Computed values

Crystal; Symmetry; Case; Theory; Remark; Calculated energy gap [eV]; measured
BaGaGeH; P3m1; -; DFT-HSE06; -; 0.9; -
TlTmTe2; R-3m; -; DFT-HSE06; 4f levels left out; 1.0; -
TlBi(AsO4)2; Pm; -; r2SCAN+rVV10; -; 0.7; -
Pd3In5; R-3m; -; DFT-r2SCAN; -; 0.0; -
Cd2GeI6; R-3m; -; DD-r2SCANH with spin-orbit coupling; -; 3.0; -
Ba3Sc2O5I2; I4/mmm; -; an optimally tuned hybrid with spin-orbit coupling; -; 6.0; -
BaInGeH; P3m1; -; DFT-HSE06; -; 0.0; -
Ca4Bi2Te; Pbam; -; DFT-HSE06; -; 1.0; -
LuCuO2; R-3m; -; DFT-HSE06; -; 3.9; -
vacancy-ordered double perovskite Cs2PtBr6; Fm-3m; -; DFT-HSE06; -; 2.3; optical gap 1.88 eV (powder)
elpasolite Cs2NaErCl6; -; -; DFT-HSE06; 4f levels left out; 6.7; -
BaLu2Te4; Pnma; start: r²SCAN; GW (G0W0 from r2SCAN); -; 1.8; -
TlH4F5; I41/a; -; r2SCAN+rVV10; -; 5.7; -
Pb3ZnGe3Si2O14; P321; -; DFT-r2SCAN; -; 3.4; -
BaCu2S2; Pnma; -; DFT-HSE06; -; 2.1; band gap 2.3 eV (α)
scandium oxyiodide; C2/m; -; DFT-HSE06; -; 3.1; -